Calculated properties

## cubic TiC
DFT (r2SCAN) results
atomic volume: 10.2 A^3/atom
observed: volume 10.13 Å³/atom (diffraction)

## GaBAsSb (space group R3m, #160), (0001)-plane biaxial strain: +2.4%
DFT-PBEsol results
calculated band gap: 0.53 eV

## B₂NAs (space group P4̄m2, #115), +3% [110] uniaxial strain
DFT-PBE results
E_strain: 8.995 meV atom⁻¹
applied uniaxial stress (σ > 0 for tension): 10.04 GPa

## magnesium zinc oxide MgZnO₂ (space group P4/mmm, #123), shear strain of +4.5% between the [001] and [100] directions
DFT-PBEsol results
aggregate compressional wave velocity V_P: 7.543 km/s
polycrystalline shear wave velocity: 4.251 km/s
Debye temperature from elastic constants: 663.8 K

## Pd₂CuIn intermetallic (space group P3m1, #156)
DFT-PBEsol results
intrinsic resistivity at 300 K: 10.7 uOhm cm

## magnesite (MgCO₃)
HSE06@PBE results
calculated band gap: 7.19 eV

## PtCu₂ intermetallic (space group I4/mmm, #139)
PET-OMat-S (machine-learned potential) results
E_f: -0.12 eV atom⁻¹

## 2H-SnS2 (space group P-3m1)
PET-OMAD-S+D3(BJ) (machine-learned potential) results
atomic volume: 21.0 A^3/atom